DFT results

Cs4V2S5 in Cm, #8 (-0.8% biaxial strain in the (010) plane) was studied in GGA-PBEsol (remark: doubtful), where its DOS near E_F (about ±0.4 eV) equals 0.365 states/eV per atom and its spin polarization near E_F equals 92.11 %.
CoCu in P2/m, #10 was studied in SevenNet-l3i5 (machine-learned potential), where its enthalpy of formation equals 0.10 eV/atom.
α-copper indium diselenide (+1.5% uniaxial strain along [110]) was studied in GGA-PBE, where its volume per atom equals 25.6 Å³ per atom. As measured, unstrained CuInSe2 (I-42d) has a volume of 24.30 Å³/atom (293 K, diffraction).
Within GGA-PBE, Pb2ZnTe3 in I4/mmm, #139 is found to have a volume per atom of 32.2 Å³ per atom.